compound & symmetry & system & experiment & theory & remark & result \\
\hline
γ-titanium aluminide & - & at 6 GPa & - & vdW-DF-cx & - & electronic density of states near the Fermi level (within about 0.2 eV) 0.874 states/eV per atom; average Fermi velocity 3.787 10⁵ m/s; polarization-averaged intraband plasma energy 5.076 eV; intraband plasma energy for polarisation parallel to the basal plane 5.249 eV; ħω_p,c 4.711 eV; mean ρ0 × λ over crystal directions 8.414 10⁻¹⁶ Ω m² \\
NiRu & P4/mmm, No. 123 & uniaxial strain ε = +3% along [100] & - & DFT (PBEsol) & - & electronic density of states near the Fermi level (within about 0.2 eV) 1.347 states/eV per atom; average Fermi velocity 3.808 10⁵ m/s; strain energy per atom 7.911 meV/atom; stress along the uniaxial loading direction (positive for tension) 6.755 GPa \\
TaPtSe4 & P2/m & - & - & DFT-LDA & - & electronic density of states near the Fermi level (within about 0.2 eV) 0.547 states/eV per atom \\
AgTlTe2 & I-4m2 & - & - & r2SCAN meta-GGA & doubtful & electronic density of states near the Fermi level (within about 0.2 eV) 0.364 states/eV per atom \\
B4NPSb2 & R3m, No. 160 & - & - & DFT (PBE) & - & electronic density of states near the Fermi level (within about 0.2 eV) 0.097 states/eV per atom \\
Pt2Co3W5 & P4/mmm, No. 123 & strained +3% in shear between [001] and [100] & - & DFT (PBE) & - & electronic density of states near the Fermi level (within about 0.2 eV) 0.679 states/eV per atom; strain energy per atom 7.116 meV/atom; shear stress component 5.327 GPa \\
Rb2CrF6 & Fm-3m & +3% biaxial strain in the (001) plane & - & DFT (PBE) & doubtful: the average over energy may be far from the value at the Fermi level itself, and can even change the other way & electronic density of states near the Fermi level (within about 0.2 eV) 0.822 states/eV per atom \\
B2 ScAg & Pm-3m & - & melting point 1523 K (polycrystal, DTA on heating) & DFT (PBEsol) & - & electronic density of states near the Fermi level (within about 0.2 eV) 0.841 states/eV per atom; average Fermi velocity 4.430 10⁵ m/s; melting temperature 1548 K \\
NbTaN & P3m1, No. 156 & - & - & DFT (PBE) & - & electronic density of states near the Fermi level (within about 0.2 eV) 0.400 states/eV per atom; average Fermi velocity 6.224 10⁵ m/s \\
Pt3TiSi3Ge & Pm, No. 6 & - & - & TPSS & - & electronic density of states near the Fermi level (within about 0.2 eV) 0.551 states/eV per atom \\
SnReS2Se2 & P3m1 & - & - & rev-vdW-DF2 & - & electronic density of states near the Fermi level (within about 0.2 eV) 0.532 states/eV per atom \\
RuReV2 & Fm-3m, No. 225 & at the lattice parameters of Ta2ReRu & - & DFT (PBE) & - & electronic density of states near the Fermi level (within about 0.2 eV) 1.213 states/eV per atom; average Fermi velocity 2.384 10⁵ m/s; maximum site-projected spin moment 0.099 μ_B \\
CoNiIn2 & P4/mmm & +2% biaxial strain in the (100) plane & - & WC & - & electronic density of states near the Fermi level (within about 0.2 eV) 0.581 states/eV per atom; average Fermi velocity 4.469 10⁵ m/s; spin polarization ratio near the Fermi energy 2.40 %; maximum site-projected spin moment 0.477 μ_B \\
ruthenium metal (Ru) & - & - & - & DFT (PBE) & - & electronic density of states near the Fermi level (within about 0.2 eV) 0.812 states/eV per atom; average Fermi velocity 6.732 10⁵ m/s \\
MoW2Si6 & C2/m, No. 12 & (010) in-plane biaxial strain of +1% & - & WC & - & electronic density of states near the Fermi level (within about 0.2 eV) 0.093 states/eV per atom \\
SbBN2 & P3m1, No. 156 & at 4 GPa & - & r2SCAN meta-GGA & - & electronic density of states near the Fermi level (within about 0.2 eV) 0.211 states/eV per atom; average Fermi velocity 4.903 10⁵ m/s \\
AgSe & F-43m, No. 216 & - & - & PBE+D3(BJ) & - & electronic density of states near the Fermi level (within about 0.2 eV) 0.896 states/eV per atom; average Fermi velocity 5.016 10⁵ m/s \\
L12 Ru3Nb & - & - & - & DFT (PBEsol) & - & electronic density of states near the Fermi level (within about 0.2 eV) 1.090 states/eV per atom; average Fermi velocity 4.977 10⁵ m/s \\
Ni2GeSi & Pmn21, No. 31 & uniaxial strain ε = +0.75% along [001] & - & vdW-DF-cx & - & electronic density of states near the Fermi level (within about 0.2 eV) 0.299 states/eV per atom \\
zirconium mononitride (ZrN) & P63/mmc, No. 194 & - & - & SCAN & - & electronic density of states near the Fermi level (within about 0.2 eV) 0.324 states/eV per atom \\
V3Ta2C5 & P-6m2, No. 187 & at the lattice parameters of Ta2Nb3C5 & - & vdW-DF-cx & - & electronic density of states near the Fermi level (within about 0.2 eV) 0.762 states/eV per atom; spin polarization ratio near the Fermi energy 1.56 %; maximum site-projected spin moment 0.799 μ_B \\
MoW & Cmmm, No. 65 & (010) in-plane biaxial strain of -0.75% & - & PW91 & - & electronic density of states near the Fermi level (within about 0.2 eV) 0.544 states/eV per atom; average Fermi velocity 7.507 10⁵ m/s; average of the two in-plane principal stresses (tension taken as positive) -3.630 GPa \\
Fe5Mn & P-3m1, No. 164 & - & - & DFT-LDA & - & electronic density of states near the Fermi level (within about 0.2 eV) 1.254 states/eV per atom; spin polarization ratio near the Fermi energy 47.00 %; maximum site-projected spin moment 2.032 μ_B \\
ReTaS3Se & P3m1, No. 156 & - & - & r2SCAN+rVV10 & - & electronic density of states near the Fermi level (within about 0.2 eV) 0.534 states/eV per atom; spin polarization ratio near the Fermi energy 34.95 %; maximum site-projected spin moment 0.596 μ_B \\